[optB86b-vdW] Pt2Te3 in R-3m, no spin: volume = 24.8 Å³ per atom; vs measured: Pt2Te3 (R-3m): volume 23.54 Å³/atom (diffraction)
[r²SCAN+rVV10] Mo2Cl3F3 in Cmcm: volume = 19.5 Å³ per atom
[DFT (PBE)] SmIr2B in P6222: volume = 16.3 Å³ per atom
[DFT (r2SCAN)] Li3BO3 in P6_3/m: volume = 8.5 Å³ per atom; vs measured: Li3BO3 (P21/c): volume 8.74 Å³/atom (diffraction)